compound & space group & case & functional & remark & result & measured \\
\hline
B19 WIr & Pmma & -0.75% biaxial strain in the (010) plane & HSE06 & - & volume 14.6 Å3/atom & unstrained WIr (Pmma): volume 14.78 Å³/atom (diffraction) \\
In₅GaP₄As₂ & P3m1, trigonal & - & r2SCAN+rVV10 & - & formation energy -0.35 eV/atom & - \\
Rb₂ZnGeTe₄ & I4̄2m, tetragonal & - & LDA & - & lowest optical-branch frequency at the BZ center (negative for an imaginary mode) 42.84 cm⁻¹ & - \\
CoSnSi & P2₁/m, monoclinic & - & HSE06 & doubtful: it includes the strain energy of another functional's geometry & formation energy 0.02 eV/atom & - \\